Simulation summary

With r2SCAN meta-GGA, we obtain for Ti4CSb2 [I4/mmm] a magnetic moment of 0.00 μB/atom. Calculations on CuAuO$_{2}$ [I4$_{1}$22] with r2SCAN meta-GGA yield a width of hyperbolic range of 0.00 eV and a mean interband ε2 from 800 to 2500 nm of 12. Calculations on C$_{4}$H$_{6}$N$_{4}$O [P2$_{1}$/c] with HSE06 hybrid DFT yield a calculated band gap of 4.61 eV. Calculations on LiBaF4 [P-1] with r2SCAN meta-GGA yield an electron mass (at 10° from [1−10]) of 9.3 m_e and an electron mass (at 13° from [11−1]) of 45 m_e. Calculations on KAcSe$_{4}$ [P4/nbm] with r2SCAN+rVV10 yield a band centre from the valence band top (filled shells, Se 4p) of -2.62 eV. Calculations on indium monotelluride (InTe) [P6$_{3}$/mmc] with HSE06 hybrid DFT yield a calculated band gap with spin-orbit coupling of 0.00 eV. Measurements on InTe (I4/mcm) find a band gap of 0.22 eV (polycrystal, optical absorption). With r2SCAN+rVV10, we obtain for germanium tetrafluoride (GeF$_{4}$) [I-43m] a formation energy of -2.55 eV/atom. With HSE06 hybrid DFT, we obtain for ZnNi$_{4}$O$_{8}$ [R-3m] a sizes of the largest moments within atomic spheres (Ni) of 1.71 μB. With r2SCAN+rVV10, we obtain for C$_{14}$H$_{18}$Cl$_{2}$N$_{2}$O$_{2}$ [P-1] a volume of 9.1 Å³/atom. In experiments on it, the volume is 9.64 Å³/atom (200 K, diffraction). Calculations on Pd$_{5}$HgAs [P4/mmm] with r2SCAN meta-GGA yield a unscreened plasma energy of free electrons of 5.03 eV, a plasmonic quality −ε1/ε2 at 633 nm of 0.23, a sunlight absorbed by an opaque piece of 38 %, a daylight through a 10 nm film of 23 %, a width of hyperbolic range of 0.00 eV and a mean interband ε2 from 800 to 2500 nm of 33. With r2SCAN meta-GGA, we obtain for Ti$_{5}$GeSb$_{2}$ [I4/mcm] a states at the Fermi level per eV per atom of its element (Ti 3d) of 1.15, a states at the Fermi level per eV per atom of its element (Ge 4s) of 0.003, a states at the Fermi level per eV per atom of its element (Ge 4p) of 0.092, a states at the Fermi level per eV per atom of its element (Sb 5s) of 0.008 and a states at the Fermi level per eV per atom of its element (Sb 5p) of 0.068. With r2SCAN meta-GGA, we obtain for δ-plutonium [Fm-3m] a nearest neighbours (Pu–Pu) of 3.23 Å. Calculations on Y$_{6}$MnBr$_{10}$ [P-1] with r2SCAN+rVV10 shifted to the HSE06 gap yield a calculated onset above band gap of 0.13 eV, an onset of direct absorption at 10 per μm of 1.62 eV, a direct absorption at 589 nm of 11 per μm and an efficiency of an ideal solar cell 0.5 μm thick by direct absorption of 13.1 %. With r2SCAN+rVV10, we obtain for Ba4SrS5 [Immm] an elastic constant (C44) of 19.8 GPa, an elastic constant (C55) of 45.6 GPa and an elastic constant (C66) of 19.7 GPa. With r2SCAN+U+rVV10, we obtain for Tl$_{2}$MoSCl$_{5}$ [I4mm] an electron mass (in the ab plane) of 6.6 m_e and an electron mass (along c) of 4.5 m_e. With r2SCAN+rVV10, we obtain for NaSbPo$_{2}$ [C2/c] a states at the Fermi level per eV per atom of its element (Sb 5s) of 0.007, a states at the Fermi level per eV per atom of its element (Sb 5p) of 0.013 and a states at the Fermi level per eV per atom of its element (Po 6p) of 0.019. With r2SCAN meta-GGA, we obtain for HfPdAg [Cmcm] a volume of 17.6 Å³/atom. Calculations on LiGd(CN$_{2}$)$_{2}$ [P2$_{1}$/m] with r2SCAN meta-GGA yield an electron mass (along b) of 13 m_e and an electron mass (at 11° from the normal to the ab plane) of 33 m_e. Calculations on LaSe$_{2}$F [Cm] with r2SCAN shifted to the HSE06 gap yield a calculated onset above band gap of 0.83 eV, an onset of direct absorption at 10 per μm of 2.86 eV, a direct absorption at 589 nm of 2.6 per μm and an efficiency of an ideal solar cell 0.5 μm thick by direct absorption of 16.5 %. With r2SCAN+rVV10, we obtain for C$_{36}$H$_{30}$As$_{2}$N$_{2}$O$_{4}$Pd [P-1] a nearest neighbours (H–C) of 1.08 Å, a nearest neighbours (N–O) of 1.23 Å, a nearest neighbours (C–C) of 1.39 Å, a nearest neighbours (C–As) of 1.93 Å and a nearest neighbours (N–Pd) of 2.02 Å. With r2SCAN meta-GGA, we obtain for the 119Sn Mössbauer spectrum of La$_{2}$Pt$_{3}$CuSn$_{4}$ [P-4m2] a mean isomer shift against CaSnO3 or SnO2 of 1.61 mm/s. With r2SCAN meta-GGA, we obtain for YPtSn4 [Cmcm] a plasma frequency of 4.51 eV, a rms Fermi velocity of 6.65 ×10⁵ m/s, a resistivity times mean free path of 17.0 ×10⁻¹⁶ Ω m², a lowest plasma frequency of 2.11 eV, a highest plasma frequency of 5.51 eV and a resistivity times mean free path along best axis of 11.8 ×10⁻¹⁶ Ω m². Calculations on Fe$_{3}$Pd$_{4}$Au [Pmma] with r2SCAN meta-GGA yield a magnetisation of 1.11 T and a spin polarisation at Fermi level of -53 %. With r2SCAN+rVV10, we obtain for Cd3PAt3 [Pm] a formation energy of -0.38 eV/atom.